Computed values

[GFN1-xTB (tight binding)] tetragonal GeSiC2 (P-4m2), (001)-plane biaxial strain: +1%: E_strain = 2.306 meV/atom, ⟨σ∥⟩ (tension positive) = 3.111 GPa
[hybrid DFT (HSE06)] cubic CuPtTiMg (F-43m), in the MgTiPtPd lattice: calculated E_gap = 0.00 eV
[GAM] hexagonal GaHf2N (P63/mmc), [1-100] axis strained uniaxially by +1%: calculated E_gap = 0.00 eV
[MACE-MPA-0 (machine-learned potential)] LiYAuGa (F-43m): mean atomic volume = 18.7 Å³/atom
[AM05] rhombohedral Sn5Ge2Si3 (R3m): formation energy from the elements = 0.17 eV per atom
[DFT (r2SCAN)] monoclinic In4N2PSb (Cm): lowest zone-center optical phonon frequency (negative if imaginary) = 44.12 1/cm
[DFT (PBEsol)] rhombohedral ZnHg2MgS4 (R3m): harmonic average of the effective mass of holes over crystal directions = 0.210 m_e, polycrystalline shear modulus in the Voigt-Reuss-Hill approximation = 18.48 GPa, VRH-averaged elastic modulus E = 50.47 GPa, elastic modulus C11 = 90.99 GPa, elastic modulus C12 = 48.47 GPa
[PET-MAD-S 1.6 (machine-learned potential)] tetragonal AlZnBaSi2 (I-4m2): mean atomic volume = 20.8 Å³/atom
[DFT (r2SCAN)] orthorhombic Y2La2O4TeSe (Amm2): direction-averaged optical dielectric constant = 5.912, directionally averaged long-wavelength refractive index = 2.431
[hybrid DFT (HSE06)] tetragonal PtCaN (P42/mmc): DOS within ~0.2 eV of EF = 0.247 states/eV per atom, polycrystalline shear modulus in the Voigt-Reuss-Hill approximation = 48.13 GPa, VRH-averaged elastic modulus E = 126.5 GPa, elastic modulus C11 = 326.3 GPa, elastic modulus C12 = 111.3 GPa, elastic modulus C13 = 45.17 GPa
[DFT (LDA)] VTe2 (P-3m1): DOS within ~0.2 eV of EF = 0.845 states/eV per atom, average Fermi velocity = 3.035 10⁵ m/s, largest local spin magnetic moment μ_spin = 0.000 μ_B, spin polarisation of the electronic states near the Fermi level = 34.51 %
[DFT (LDA)] rhombohedral BaB2GeO6 (R-3) (remark: doubtful: it includes the strain energy of another functional's geometry): formation energy from the elements = -2.69 eV per atom
[r2SCAN+SOC] body-centered cubic tantalum, (111)-plane biaxial strain: -1%: in-plane ρλ product = 4.333 10⁻¹⁶ Ω m², ρ × λ parallel to the c axis = 4.276 10⁻¹⁶ Ω m², E_strain = 3.621 meV/atom, ⟨σ∥⟩ (tension positive) = -3.120 GPa
[mBEEF] tetragonal Al2GaInN4 (I-42m), +2.4% (001) biaxial strain, out-of-plane dimension fixed: calculated E_gap = 2.16 eV
[DFT (r2SCAN)] monoclinic LuY3B4 (Cm): mean atomic volume = 18.0 Å³/atom
[hybrid DFT (HSE06)] orthorhombic Zn2BeO3 (Imm2): calculated smallest valence-to-conduction band gap at the same k-point = 3.564 eV
[hybrid DFT (HSE06)] Mo2IrAl9 (P312): formation energy from the elements = -0.33 eV per atom
[DFT (r2SCAN)] tetragonal TiZrBa2N4 (I-4) (remark: without LO-TO splitting): highest phonon wavenumber at q = 0 (without LO–TO splitting) = 817 1/cm
[DFT (r2SCAN)] Cu2CdTiS4 (I-42m), -1.5% uniaxial strain along [100]: E_strain = 0.561 meV/atom, tension-positive uniaxial stress = -0.586 GPa
[DFT (PBEsol)] CuV2O6 (P-1), +0.5% uniaxial strain along [001] (remark: without LO-TO splitting): highest phonon wavenumber at q = 0 (without LO–TO splitting) = 944 1/cm
[TM] tetragonal AlIr2Sr2Si (P4mm), (001)-plane biaxial strain: -1.5%: mean atomic volume = 22.7 Å³/atom
[DFT (r2SCAN)] rhombohedral ScCaSeS (R3m): calculated E_gap = 0.00 eV
[HSEsol] trigonal Zn2Fe2Ge (P-3m1): mean atomic volume = 14.9 Å³/atom
[HSE06+BSE] trigonal Ca2SrF6 (P-31m): ground-state direct-exciton binding energy = 1.589 eV, E_opt (first bright exciton) = 7.228 eV, n(589 nm) with excitonic effects = 1.488
[hybrid DFT (HSE06)] orthorhombic InHgNO (Pmc21): formation energy from the elements = -0.07 eV per atom
[DFT (LDA)] tetragonal Ag2BaSiSe4 (I-42m) (remark: doubtful: the gap is so narrow that the bands may be crossed or inverted): calculated E_gap = 0.09 eV [measured: band gap = 1.83 eV (tetragonal)]
[DFT (LDA)] orthorhombic SnAl2O5 (Cmcm) (remark: doubtful): harmonic average of the effective mass of holes over crystal directions = 2.129 m_e
[WC] Mg2TeSe (Pmc21) (remark: doubtful: it includes the strain energy of another functional's geometry): enthalpy of mixing ΔH_mix from the P63mc end members MgTe and MgSe = 10.03 meV/atom
[DFT (r2SCAN)] RuCu2Al (Pmmm): formation energy from the elements = -0.25 eV per atom
[BEEF-vdW] tetragonal Bi2Mn2Ba (I4/mmm), pressurized to 2 GPa: largest local spin magnetic moment μ_spin = 3.897 μ_B [measured: Bi2Mn2Ba (I4/mmm): ordered moment = 3.83 μB (for Mn, at 4 K, by neutron diffraction, on a single crystal)]
[rVV10] trigonal PtZr3Se8 (P-3m1): lowest zone-center optical phonon frequency (negative if imaginary) = 17.85 1/cm
[PET-MAD-S 1.6 (machine-learned potential)] cubic V2RbCsAs4 (F-43m): B0 = 43 GPa